WC-type tantalum(III) nitride by DFT (PBEsol) => bulk modulus B 365 GPa; vs experimental value: bulk modulus 369 GPa (powder, synchrotron XRD in a diamond anvil cell to 41 GPa)
ordered Ta₀.₅Nb₀.₅P [Imm2] by DFT (r2SCAN) => bulk modulus B 204 GPa
GdTl₃ [Pm3̄m] by PET-OMat-S (machine-learned potential) => bulk modulus B 45 GPa
MgZn₅O₆ [Cm] by MACE-MPA-0 (machine-learned potential) => bulk modulus B 129 GPa